Computed values

Task: estimate the r²SCAN+SOC result for TaTiSi4 (P2/c) (+0.75% biaxial strain in the (100) plane).
Answer: D(E) averaged from about 0.4 eV below to about 0.4 eV above E$_F$ 0.277 states/eV per atom

Task: estimate the LDA result for tetragonal InFeRh$_4$Al$_2$ (P4/mmm, no. 123) (remark: not the ground state).
Answer: calculated band gap 0.0 eV

Q: What does r2SCAN give for cubic MoBr$_3$ (Pm$\bar{3}$m, no. 221) (remark: not the ground state; doubtful: the run may have ended in a false, metastable or unconverged electronic or spin state)?
A: The crystal density is 4.237 g cm⁻³, the mean distance to the closest neighbouring atom is 2.543 Å, the lattice parameter a is 5.086 Å and the mean distance between the bromine site and the 2 closest atoms is 2.543 Å.
When MoBr3 (hexagonal, P63/mcm) is measured, the density is 4.89 g/cm³ (298 K).

Q: What does AM05 give for YSeO3F (P-1)?
A: The effective mass of electrons is 1.91 m0.

Q: What does HSE06+D3 give for triclinic SeS (P1, no. 1) (+1% biaxial strain in the (001) plane)?
A: The effective mass of electrons is 0.81 m0.

Q: What does r2SCAN give for tetragonal HfTaZr$_2$Ge$_2$ (P4mm, no. 99)?
A: The cell volume per atom is 19 Å3/atom.

Task: estimate the PBEsol result for orthorhombic Mg$_3$Zn$_2$S$_2$Te$_3$ (Imm2, no. 44) (remark: doubtful).
Answer: hole effective mass m$_h$* harmonically averaged over directions 0.404 m0

Task: estimate the BEEF-vdW result for tetragonal NpAsTe (P4/nmm, no. 129) (+1% uniaxial strain along [001]).
Answer: D(E) averaged from about 0.2 eV below to about 0.2 eV above E$_F$ 1.775 states/eV per atom, degree of spin polarisation around E$_F$ 89.41 %, maximum local spin moment 3.724 μ_B, strain energy E$_s$ 0.473 meV atom⁻¹ and longitudinal stress in uniaxial tension (+) or compression (−) 0.575 GPa

Task: estimate the r²SCAN+D3(BJ) result for tetragonal C$_8$H$_{32}$N$_4$O$_{16}$P$_4$ (I$\bar{4}$, no. 82).
Answer: frequency of the lowest Γ-point optical mode (negative values denote imaginary frequencies) 47.45 1/cm

Task: estimate the r2SCAN result for orthorhombic WMo$_3$VC$_5$ (Amm2, no. 38) (+2% uniaxial strain along [001], other dimensions held).
Answer: calculated band gap 0.0 eV

Task: estimate the PET-MAD-S 1.6 (machine-learned potential) result for trigonal MgHg$_4$Zn$_3$S$_8$ (P3m1, no. 156).
Answer: formation energy from the elements -0.7 eV atom⁻¹

Q: What does r2SCAN give for monoclinic BeZnHgSe$_3$ (Cm, no. 8)?
A: The cell volume per atom is 23 Å3/atom.

Task: estimate the SOGGA11 result for tetragonal VGeO$_4$ (I4$_1$md, no. 109).
Answer: maximum local spin moment 0.965 μ_B

Task: estimate the LDA result for rhombohedral ErOF (+2% biaxial strain in the (0001) plane).
Answer: magnetic moment 1.0 Bohr magnetons per atom

Q: What does PBEsol give for orthorhombic BaSrHfS$_4$ (Cmmm, no. 65)?
A: The calculated band gap is 0.6 eV.

Task: estimate the PBEsol result for orthorhombic Ba$_2$In$_2$O$_5$ (Ima2, no. 46) (+1% biaxial strain in the (001) plane).
Answer: cell volume per atom 17 Å3/atom
Measurements on unstrained Ba2In2O5 (Ima2) find a volume of 16.97 Å³/atom (diffraction).